Simulation summary

When MgZnC2N4 (space group R-3m) (1 + 1 superlattice) is calculated with PET-OMAD-S (machine-learned potential), the volume is 11 Å³/atom. We ran MACE-MPA-0 (machine-learned potential) on Ti₄LiAg (space group P4/mmm, #123) and found that its formation energy is 0.0 eV/atom. When Sn2SSe3 (space group Pm) is calculated with rVV10, the volume is 26 Å³/atom. When Pt3Cu (space group P4/mmm) is calculated with DFT (PBEsol), the phonon-limited resistivity at 300 K is 11 μΩ cm. We ran SevenNet-l3i5 (machine-learned potential) on AuB (space group I4/mmm, #139) (constrained to the PtB lattice) and found that its lowest optical phonon at the zone centre (negative if imaginary) is 66.71 cm⁻¹. When BeZnS₂ (space group Pmn2₁, #31) is calculated with r²SCANh, the calculated band gap is 3.9 eV. When LaPbSbO₆ (space group P312, #149) ((112̄0) biaxial strain, ε = -1%) is calculated with HSE06+BSE, the refractive index at 589 nm with excitons is 2.097. We ran MS0 on Hf₂Ir (space group P4/mmm, #123) and found that its volume is 18 Å³/atom. When InBr₂I (space group P1̄, #2) (external pressure of 2 GPa) is calculated with rVV10 (remark: doubtful: it relaxed to a cell whose proportions differ from the given one's by over 8%; without LO-TO splitting), the highest zone-center phonon frequency is 232 cm-1. We ran r²SCAN+D3(BJ)-ATM on KLaO₂ (space group P6₃/mmc, #194) (remark: without LO-TO splitting) and found that its highest zone-center phonon frequency is 446 cm-1. When yttrium niobate (space group P2/c, #13) is calculated with optB86b-vdW, the volume is 12 Å³/atom. When YNbO4 (C2/c) is measured, the volume is 12.36 Å³/atom (diffraction). We ran DFT (r2SCAN) on AgNi₂Au₂Sn (space group Imm2, #44) and found that its volume is 17 Å³/atom.